Computed values

compound  symmetry  case  method  average volume per atom [A^3/atom]  expt.
LaAgF4  #123  -  PBEsol+D3(BJ)  15.3  -
MgCdSTe  #25  -2.25% isotropic strain within the (100) plane  DFT (r2SCAN)  28.2  -
NaCdPTe4  I-4  -  MACE-MPA-0 (machine-learned potential)  39.2  -
ordered Hg0.25Cd0.75Te  #25  -  PET-OMAD-S (machine-learned potential)  34.4  -
Ru5TiSi4  #123  -  r2SCAN+D3(BJ)-ATM  12.7  -
InAgCu  #9  -  DFT (r2SCAN)  17.2  -
CuS (copper monosulfide)  #186  -  hybrid DFT (HSE06)  17.5  CuS (P63/mmc): volume = 16.82 Å³/atom (55 K, diffraction)
Al2GaInN3As  #8  -  DFT (r2SCAN)  14.2  -